Computed values

In2Al5Ga3Sb10 (No. 6) by PET-OMat-S (machine-learned potential) -> volume 31.4 Å³/atom
Ba2ZrTiO6 (No. 99) by MACE-MPA-0 (machine-learned potential) -> volume 14.5 Å³/atom
CdZn4SSe4 (No. 44) by DFT-PBE -> volume 24.0 Å³/atom
AgCoO2 (R-3m) by DFT-PBEsol -> volume 10.7 Å³/atom
Ga4AlP3Sb2 (Cm) by DFT (LDA) -> volume 22.9 Å³/atom
Zr2NC (No. 166) by MACE-MPA-0 (machine-learned potential) -> volume 12.6 Å³/atom
diindium trioxide (In2O3) (No. 12) by MACE-MPA-0 (machine-learned potential) -> volume 13.7 Å³/atom; vs experiment: In2O3 (R-3c): volume 12.61 Å³/atom (diffraction)
MoSi2-type Cr2Al by SevenNet-l3i5 (machine-learned potential) -> volume 12.6 Å³/atom
WSTe (No. 160) by PET-OMAD-S+D3(BJ) (machine-learned potential) -> volume 19.4 Å³/atom
AgTe3 (Im-3m) by DFT-PBEsol -> volume 27.1 Å³/atom; vs experiment: AgTe3 (R3m): volume 28.44 Å³/atom (diffraction)
Pb3HfZrTiO9 (No. 8) by DFT-PBE -> volume 14.1 Å³/atom
MnAs2O6 (P-31m) by DFT-PBEsol -> volume 10.6 Å³/atom